First-principles data

Na2PbNiO4 [P2/m], temperature: 300; Boltzmann equation in the hybrid HSE06 (remark: without scattering by spins); orientationally averaged κph at T = 300 K from the BTE with HSE06 force constants 5.31 W m⁻¹ K⁻¹; min. principal κL (300 K, BTE, HSE06) 3.33 W m⁻¹ K⁻¹; ratio of largest to smallest principal lattice thermal conductivity at 300 K from the phonon Boltzmann equation at the HSE06 level 2.08
zinc iridium selenide (ZnIr2Se4) [Fd-3m, No. 227], temperature: 300; Boltzmann equation in the hybrid HSE06; orientationally averaged κph at T = 300 K from the BTE with HSE06 force constants 19.83 W m⁻¹ K⁻¹; min. principal κL (300 K, BTE, HSE06) 19.83 W m⁻¹ K⁻¹; ratio of largest to smallest principal lattice thermal conductivity at 300 K from the phonon Boltzmann equation at the HSE06 level 1.00; average phonon linewidth as a percentage of frequency at 300 K from a BTE calculation at the HSE06 level 0.95 %; off-diagonal share of the lattice thermal conductivity at 300 K in an HSE06 BTE calculation 0.97 %
cesium copper oxide (CsCuO) [I4/mmm, No. 139], temperature: 300; Boltzmann equation in the hybrid HSE06; orientationally averaged κph at T = 300 K from the BTE with HSE06 force constants 0.84 W m⁻¹ K⁻¹; min. principal κL (300 K, BTE, HSE06) 0.82 W m⁻¹ K⁻¹; ratio of largest to smallest principal lattice thermal conductivity at 300 K from the phonon Boltzmann equation at the HSE06 level 1.06; mean relative phonon linewidth at 300 K (HSE06) 4.7 %; fraction of the lattice thermal conductivity due to wave-like tunneling at 300 K with the HSE06 hybrid functional 18 %
CuAlSi2As4 [I-4, No. 82], temperature: 300, grain: 1000; Boltzmann equation in the hybrid HSE06; orientationally averaged κph at T = 300 K from the BTE with HSE06 force constants 29.04 W m⁻¹ K⁻¹; min. principal κL (300 K, BTE, HSE06) 27.76 W m⁻¹ K⁻¹; ratio of largest to smallest principal lattice thermal conductivity at 300 K from the phonon Boltzmann equation at the HSE06 level 1.07; average phonon linewidth as a percentage of frequency at 300 K from a BTE calculation at the HSE06 level 0.51 %; off-diagonal share of the lattice thermal conductivity at 300 K in an HSE06 BTE calculation 0.35 %; average lattice thermal conductivity at 300 K for a grain size of 1000 nm (BTE, HSE06) 19.69 W m⁻¹ K⁻¹
CuInSeS [Pmm2, No. 25], temperature: 300; Boltzmann equation in the hybrid HSE06; orientationally averaged κph at T = 300 K from the BTE with HSE06 force constants 8.03 W m⁻¹ K⁻¹; min. principal κL (300 K, BTE, HSE06) 6.68 W m⁻¹ K⁻¹; ratio of largest to smallest principal lattice thermal conductivity at 300 K from the phonon Boltzmann equation at the HSE06 level 1.34; mean relative phonon linewidth at 300 K (HSE06) 2.7 %; off-diagonal share of the lattice thermal conductivity at 300 K in an HSE06 BTE calculation 0.66 %
SnF4 (tin(IV) fluoride) [I4/mmm, No. 139], temperature: 300; Boltzmann equation in the hybrid HSE06+D3; orientationally averaged κph at T = 300 K from the BTE with HSE06 force constants 6.58 W m⁻¹ K⁻¹; min. principal κL (300 K, BTE, HSE06) 1.75 W m⁻¹ K⁻¹; ratio of largest to smallest principal lattice thermal conductivity at 300 K from the phonon Boltzmann equation at the HSE06 level 5.13; average phonon linewidth as a percentage of frequency at 300 K from a BTE calculation at the HSE06 level 2.97 %; off-diagonal share of the lattice thermal conductivity at 300 K in an HSE06 BTE calculation 4.40 %
CuO (cupric oxide) [P3_221, No. 154], temperature: 300; Boltzmann equation in the hybrid HSE06 (remark: without scattering by spins); orientationally averaged κph at T = 300 K from the BTE with HSE06 force constants 23.05 W m⁻¹ K⁻¹; min. principal κL (300 K, BTE, HSE06) 15.84 W m⁻¹ K⁻¹; ratio of largest to smallest principal lattice thermal conductivity at 300 K from the phonon Boltzmann equation at the HSE06 level 1.68 [expt.: CuO (C2/c): thermal conductivity = 17.7 W/(m K) (ceramic, 310.9 K)]
bunsenite (nickel oxide), temperature: 300, grain: 20; Boltzmann equation in the hybrid HSE06 (remark: without scattering by spins); orientationally averaged κph at T = 300 K from the BTE with HSE06 force constants 39.87 W m⁻¹ K⁻¹; min. principal κL (300 K, BTE, HSE06) 39.87 W m⁻¹ K⁻¹; ratio of largest to smallest principal lattice thermal conductivity at 300 K from the phonon Boltzmann equation at the HSE06 level 1.00; κl,avg (HSE06, T = 300 K, grain size 20 nm) 10.4 W m⁻¹ K⁻¹ [expt.: thermal conductivity = 30 W/(m K) (300 K)]
Pt2SiS6 [P-31m, No. 162], temperature: 300; Boltzmann equation in the hybrid HSE06+D3; orientationally averaged κph at T = 300 K from the BTE with HSE06 force constants 48.25 W m⁻¹ K⁻¹; min. principal κL (300 K, BTE, HSE06) 5.97 W m⁻¹ K⁻¹; ratio of largest to smallest principal lattice thermal conductivity at 300 K from the phonon Boltzmann equation at the HSE06 level 11.62; average phonon linewidth as a percentage of frequency at 300 K from a BTE calculation at the HSE06 level 0.27 %; off-diagonal share of the lattice thermal conductivity at 300 K in an HSE06 BTE calculation 0.19 %
half-Heusler ThPtSn, temperature: 300; Boltzmann equation in the hybrid HSE06; orientationally averaged κph at T = 300 K from the BTE with HSE06 force constants 5.78 W m⁻¹ K⁻¹; min. principal κL (300 K, BTE, HSE06) 5.78 W m⁻¹ K⁻¹; ratio of largest to smallest principal lattice thermal conductivity at 300 K from the phonon Boltzmann equation at the HSE06 level 1.00; average phonon linewidth as a percentage of frequency at 300 K from a BTE calculation at the HSE06 level 0.90 %; off-diagonal share of the lattice thermal conductivity at 300 K in an HSE06 BTE calculation 2.00 %
Be6Al4Si8C11N4 [P3m1], temperature: 300; Boltzmann equation in the hybrid HSE06; orientationally averaged κph at T = 300 K from the BTE with HSE06 force constants 123.74 W m⁻¹ K⁻¹; average phonon linewidth as a percentage of frequency at 300 K from a BTE calculation at the HSE06 level 0.31 %; off-diagonal share of the lattice thermal conductivity at 300 K in an HSE06 BTE calculation 0.45 %
GeSi8C9 [I-4m2, No. 119], temperature: 300; Boltzmann equation in the hybrid HSE06; orientationally averaged κph at T = 300 K from the BTE with HSE06 force constants 210.87 W m⁻¹ K⁻¹; min. principal κL (300 K, BTE, HSE06) 198.20 W m⁻¹ K⁻¹; ratio of largest to smallest principal lattice thermal conductivity at 300 K from the phonon Boltzmann equation at the HSE06 level 1.19; average phonon linewidth as a percentage of frequency at 300 K from a BTE calculation at the HSE06 level 0.14 %